{"compound": "BaPbHf2O6", "space_group": "Pmm2", "method": "PBEsol", "cell parameter a [Å]": 4.134, "lattice constant b [Å]": 8.258, "c-axis length [Å]": 4.148, "D_calc [g cm⁻³]": 9.354, "average distance from each atom to its closest neighbor [Å]": 2.177, "min. Ba–1NN distance [Å]": 2.857}
{"compound": "HfZr3Mo2N6", "space_group": "P-3m1", "method": "PBEsol", "cell parameter a [Å]": 3.009, "c-axis length [Å]": 17.24, "D_calc [g cm⁻³]": 8.941, "average distance from each atom to its closest neighbor [Å]": 2.230, "min. Zr–1NN distance [Å]": 2.293, "distance from Zr to its farthest first-shell neighbor [Å]": 2.311}
{"compound": "WMo2Si6", "space_group": "C222", "system": "-0.8% uniaxial strain along [001]", "method": "r2SCAN", "cell parameter a [Å]": 4.596, "lattice constant b [Å]": 7.956, "c-axis length [Å]": 6.536, "D_calc [g cm⁻³]": 7.562, "average distance from each atom to its closest neighbor [Å]": 2.542, "min. Si–1NN distance [Å]": 2.532}
{"compound": "InPtZn", "space_group": "Imma", "system": "+2.4% [001] uniaxial strain", "method": "PBEsol", "cell parameter a [Å]": 5.079, "lattice constant b [Å]": 5.443, "c-axis length [Å]": 7.320, "D_calc [g cm⁻³]": 12.32, "average distance from each atom to its closest neighbor [Å]": 2.726, "min. Pt–1NN distance [Å]": 2.610}
{"compound": "MgZnO2", "space_group": "P3m1", "system": "P3m1 configuration, 33% heteroatomic pairs", "method": "PBEsol", "cell parameter a [Å]": 3.262, "c-axis length [Å]": 15.40, "D_calc [g cm⁻³]": 4.271, "average distance from each atom to its closest neighbor [Å]": 1.971}
{"compound": "potassium fluoride", "space_group": "Fm-3m", "system": "at 12 gigapascals", "experiment": "KF (Fm-3m) at ambient pressure: a = 5.35 Å (experimental value quoted from Bührer); KF (cubic, Fm-3m) at ambient pressure: density = 2.48 g/cm³ (298 K)", "method": "r2SCAN", "cell parameter a [Å]": 4.972, "D_calc [g cm⁻³]": 3.140, "average distance from each atom to its closest neighbor [Å]": 2.486, "min. F–1NN distance [Å]": 2.486, "distance from F to its farthest first-shell neighbor [Å]": 2.486, "change in cell volume [%]": -18.22}
{"compound": "MnP-type nickel monosilicide", "experiment": "a = 5.18, b = 3.34, c = 5.62 Å (diffraction, on the paper's own axes), density = 5.97 g/cm³ (orthorhombic, calculated from X-ray lattice constants)", "method": "PBEsol", "cell parameter a [Å]": 5.112, "lattice constant b [Å]": 3.356, "c-axis length [Å]": 5.503, "D_calc [g cm⁻³]": 6.106, "average distance from each atom to its closest neighbor [Å]": 2.263, "min. Si–1NN distance [Å]": 2.263}
{"compound": "yttrium scandate", "space_group": "P63/mmc", "system": "-0.8% [1-100] uniaxial strain", "experiment": "unstrained YScO3 (perovskite, Pnma): density = 4.931 g/cm³ (from unit-cell volume)", "method": "PBE", "cell parameter a [Å]": 3.563, "c-axis length [Å]": 12.42, "D_calc [g cm⁻³]": 4.399, "average distance from each atom to its closest neighbor [Å]": 2.115, "min. O–1NN distance [Å]": 2.059, "distance from O to its farthest first-shell neighbor [Å]": 2.307}